DFT results

C5Sn3Ti2 in No. 156 | r2SCAN-L | volume: 15 Å³ per atom
Cu5Ru in No. 65 | r2SCAN | volume: 12 Å³ per atom
SrCa2SiCl2 in Immm | PBEsol (remark: doubtful: it relaxed to a cell whose proportions differ from the given one's by over 8%) | volume: 27 Å³ per atom
B2Co2La in No. 139, under an applied pressure of 6 GPa | LDA | volume: 12 Å³ per atom
As3Ga4N in No. 25 | PBEsol | volume: 19 Å³ per atom
Zr in Fm-3m | PET-OMAD-S (machine-learned potential) | volume: 22 Å³ per atom [expt.: Zr (Im-3m): volume 23.72 Å³/atom (diffraction)]
FeIn2RuSc2 in No. 38 | SOGGA | volume: 17 Å³ per atom
TiVPd2Si4 in P4/mmm | LAK | volume: 14 Å³ per atom